Calculated properties

| crystal | space group | system | experiment | method | remark | result |
|---|---|---|---|---|---|---|
| tetragonal ordered In<sub>0.5</sub>Al<sub>0.125</sub>Ga<sub>0.375</sub>Sb | I-4m2 | - | - | PET-MAD-S 1.6+D3(BJ) (machine-learned potential) | - | volume 31.4 Å³ per atom |
| cubic Ti<sub>4</sub>Co<sub>7</sub>Ge<sub>6</sub> | Im-3m | - | - | DFT-PBEsol | doubtful | density of states within about 0.4 eV of the Fermi energy 0.590 states/eV per atom |
| cubic EuF<sub>2</sub> (111) surface | Fm-3m | 10.0 Å slab | - | DFT-PBEsol | doubtful | electron work function 1.80 eV |
| NiAl | - | film with its surfaces parallel to the (110) planes, thickness t ≈ 8 Å | - | DFT-PBE | - | electron work function 4.84 eV |
| cubic ErP (001) surface | Fm-3m | 5.6 Å slab | - | DFT-PBEsol | not the ground state | magnetic moment 1.38 μB per atom |
| tetragonal Mg<sub>3</sub>H<sub>2</sub>Cl<sub>4</sub> | I4/mmm | - | - | DFT-PBEsol | - | computed energy gap 3.70 eV |
| wurtzite MgS | - | - | MgS (Fm-3m): volume 17.61 Å³/atom (diffraction) | MACE-MPA-0 (machine-learned potential) | - | volume 23.2 Å³ per atom |
| orthorhombic Hf<sub>3</sub>ZnN | Cmcm | neutral V<sub>Hf</sub> (14-fold site), 30-atom host supercell, chemical potentials taken from the elemental phases | - | DFT-r2SCAN | - | formation enthalpy 3.60 eV |
| rhombohedral NiClI | R3m | freestanding sheet, 2-layer | - | PBE+D3(BJ) | - | maximum atom-resolved spin moment 1.349 μB |
| monoclinic Ga<sub>2</sub>Ge<sub>2</sub>O<sub>7</sub> (001) surface | C2/c | 13.9 Å slab | - | DFT-PBE | - | ionisation energy 7.35 eV |
| tetragonal ordered Ga<sub>0.2</sub>Al<sub>0.8</sub>P | I-4 | neutral V<sub>P</sub> (next to 4 Al), 30 atoms per supercell | - | PBE0 | doubtful: the moment doesn't fit the electron count, so bands are partly filled on this k-mesh | computed width of the largest electronic gap close to E<sub>F</sub> 1.234 eV; computed energy gap between occupied and unoccupied states 0.000 eV; net magnetic moment of the simulation cell (spin only) 0.750 μB; maximum atom-resolved spin moment 0.032 μB |
| CeCu2SiGe | I4mm | (100) surface, 4.1 Å film | - | DFT-PBEsol | - | specific surface energy 1.66 J m⁻² |
| Al2PN | P-4m2 | - | - | DFT-PBE | - | computed energy gap 0.00 eV |
| hexagonal LaYCl<sub>6</sub> | P-6 | neutral O<sub>i</sub>, 24-atom host supercell, chemical potentials taken from the elemental phases | - | DFT-PBEsol | - | formation enthalpy 0.48 eV |
| B19 WIr (100) surface | - | 8.9 Å slab | - | PET-OMAD-S (machine-learned potential) | - | specific surface energy 2.82 J m⁻² |
| orthorhombic Nb<sub>2</sub>MoReS<sub>8</sub> | Pmm2 | - | - | DFT (LDA) | - | density of states within about 0.4 eV of the Fermi energy 0.507 states/eV per atom |
| cubic ordered Ta<sub>0.25</sub>Nb<sub>0.75</sub> (110) surface | Fm-3m | 6.9 Å slab | - | DFT-PBEsol | - | specific surface energy 2.40 J m⁻² |
| orthorhombic SrCaVTaO<sub>6</sub> | Pmmm | - | - | DFT-PBE | - | density ρ 6.034 g/cc; avg. NN distance r<sub>NN</sub> 2.142 angstrom; cell length a 3.964 angstrom; lattice parameter b 5.601 angstrom; lattice constant c 5.647 angstrom; average distance d<sub>avg</sub> from Sr to the 12 nearest atoms 2.818 angstrom |
| monoclinic ordered Hg<sub>0.25</sub>Zn<sub>0.75</sub>S (010) surface | Cm | 9.6 Å slab | - | DFT-PBEsol | - | EA 4.11 eV |
| α-Mg<sub>3</sub>Bi<sub>2</sub> (11-20) surface | - | 9.4 Å slab | - | revPBE+D3(BJ) | - | specific surface energy 0.82 J m⁻² |
| hexagonal HfS<sub>2</sub> | P6<sub>3</sub>/mmc | freestanding sheet, 2-layer | - | PBE+D3(BJ) | - | avg. NN distance r<sub>NN</sub> 2.557 angstrom; thickness d from the bottommost to the topmost atom 9.227 angstrom; average interlayer spacing 6.094 angstrom |
| pyrargyrite Ag<sub>3</sub>SbS<sub>3</sub> | - | - | band gap 1.84 eV (pyrargyrite, powder, diffuse reflectance spectroscopy) | HSE06+D3(BJ) | - | computed width of the largest electronic gap close to E<sub>F</sub> 1.727 eV; computed energy gap between occupied and unoccupied states 1.727 eV |
| orthorhombic TiMo<sub>2</sub>RuN<sub>2</sub> | Imm2 | - | - | PET-MAD-S 1.6 (machine-learned potential) | - | enthalpy of formation -0.55 eV/atom |
| AgBiI4 | Imma | - | - | DFT-r2SCAN | - | cell length a 8.683 angstrom; lattice parameter b 8.816 angstrom; lattice constant c 12.61 angstrom; density ρ 5.676 g/cc; avg. NN distance r<sub>NN</sub> 3.058 angstrom; average distance d<sub>avg</sub> from Ag to the 6 nearest atoms 3.093 angstrom |